Calculated properties

Crystal; Symmetry; Functional; V/N [A^3/atom]; experimental value
Fe2CoGa; F-43m; OFR2; 11.3; Fe2CoGa (Fm-3m): volume 11.99 Å³/atom (diffraction)
FeAl2O4; Fd-3m; r²SCAN; 9.6; volume 9.69 Å³/atom (diffraction)
Ce3Pt8Au; R3m, rhombohedral; r²SCAN; 18.9; -
Ti3Ga2Al3; Pmmm; r²SCAN; 15.6; -
ZnSc2Se4; Fd-3m; r²SCAN; 23.8; -
Ca3Cu6Zn2; Im-3m, cubic; r²SCAN; 17.4; -
PbTaSe2; P-6m2, hexagonal; r²SCAN; 23.4; volume 23.96 Å³/atom (diffraction)
PaCl4F; I4/m, tetragonal; r2SCAN+rVV10; 27.7; -